{"formula": "BaSbO3", "sg": "R-3", "case": "-2.25% biaxial strain in the (11-20) plane, other dimensions held", "xc": "r2SCAN", "lowest optical phonon at the zone centre (negative if imaginary) [cm⁻¹]": 48.93}
{"formula": "Ga2AlAs3", "sg": "I-4m2, No. 119", "case": "(001) plane strained biaxially by +1%", "xc": "r2SCAN", "strain normal to the (001) plane [%]": -0.904}
{"formula": "Mg2ZrO4", "sg": "C2/m, No. 12", "xc": "QSGW", "calculated smallest direct gap [eV]": 7.408}
{"formula": "Hf2MoSiC4", "sg": "P3m1", "case": "+1.5% uniaxial strain along [1-100]", "xc": "AM05", "volume [Å³ per atom]": 13.5}
{"formula": "ordered BeS0.5Se0.5", "sg": "P-4m2, No. 115", "case": "at 4 GPa", "xc": "PET-OMat-S (machine-learned potential)", "mean lattice thermal conductivity at 300 K [W/(m K)]": 101.3, "lattice thermal conductivity across the c axis at 300 K [W/(m K)]": 112.4, "lattice thermal conductivity along the c axis at 300 K [W/(m K)]": 79.07, "mean lattice thermal conductivity at 300 K with a single isotope of each element [W/(m K)]": 144.0}
{"formula": "GeSe", "sg": "Cmcm", "xc": "rVV10", "volume [Å³ per atom]": 27.3, "observed": "GeSe (Pnma): volume 22.57 Å³/atom (diffraction)"}
{"formula": "Na2LiO3", "sg": "Cm", "xc": "PBE0", "calculated smallest direct gap [eV]": 4.369}
{"formula": "MgTiPt6", "sg": "P4/mmm, No. 123", "xc": "HSE06", "density of states within about 0.2 eV of the Fermi level [states/eV per atom]": 0.511, "shear modulus (Hill average) [GPa]": 103.1, "Young's modulus (Hill average) [GPa]": 269.6, "elastic constant C11 [GPa]": 341.4, "elastic constant C12 [GPa]": 178.6, "elastic constant C13 [GPa]": 181.5}